Calculated properties

crystal  symmetry  case  measured  functional  remark  result
Zr14Nb3C16O2  P-3m1  -  -  DFT (r2SCAN)  -  formation energy -1.2 eV atom⁻¹
VFeRuAl  F-43m  temperature: 300  -  Boltzmann equation in PET-MAD, on a structure that the potential relaxed and DFT didn't  without scattering by electrons  average phonon thermal conductivity at 300 K from Boltzmann transport with an ML potential 33.75 W/m-K; lattice thermal conductivity (LTC) along the highest-LTC direction, MLFF-based BTE, 300 K 33.75 W/m-K; lowest principal lattice thermal conductivity (LTC) at 300 K from a phonon BTE calculation with a machine learning potential (MLP) 33.75 W/m-K; highest-to-lowest directional ratio of lattice thermal conductivity κ_l at 300 K obtained by solving the BTE with a machine learning potential (MLP) 1.00; mean lattice contribution to the thermal conductivity at 300 K with all elements monoisotopic (Boltzmann equation, machine-learnt potential) 36.93 W/m-K; lattice thermal conductivity κ_a at 300 K (Boltzmann transport, ML potential) 33.75 W/m-K
orthorhombic GdHO  No. 62  neutral Gd vacancy, Gd-rich  -  DFT (r2SCAN)  -  defect formation energy 7.2 eV
antifluorite Li2Te  -  -  volume 22.93 Å³/atom (diffraction)  optB86b-vdW  -  volume per atom 23 Å^3/atom
cubic Sc2Pt6B  No. 225  -  -  DFT (r2SCAN)  -  calculated band gap 0.0 eV
trigonal Ca7BeV4O12  No. 156  -  -  hybrid DFT (HSE06)  -  calculated band gap 3.0 eV
tetragonal Ir2ReO6  No. 136  -  -  DFT (r2SCAN)  -  crystal density 11.40 g cm⁻³; energy relative to competing phases 79 meV per atom; D(E_F) 0.07 per eV per atom
orthorhombic Rb2BrClF8  No. 71  -  -  DFT (r2SCAN)  -  crystal density 3.55 g cm⁻³; energy relative to competing phases 22 meV per atom; cohesive energy 2.57 eV atom⁻¹
orthorhombic Ta3Pd6Hg2  No. 71  (001) slab  -  r2SCAN+rVV10  -  workfunction 4.3 eV
PoO(TeO3)  Pca21  -  -  r2SCAN+rVV10  -  bulk elastic modulus 62 GPa
delta-Pd2Al3  P-3m1  (0001) surface  -  DFT (r2SCAN)  -  workfunction 4.4 eV
cubic Ti16Ru15Sb  No. 225  dilute Sb dopant  -  DFT-PBEsol  with the Sb on Ti  dissolution energy of the dopant -0.42 eV; dopant solution enthalpy ΔH_sol at the solid solubility limit 0.07 eV; dopant relaxation volume 4.3 Å^3; E_b (solute–vacancy) 0.29 eV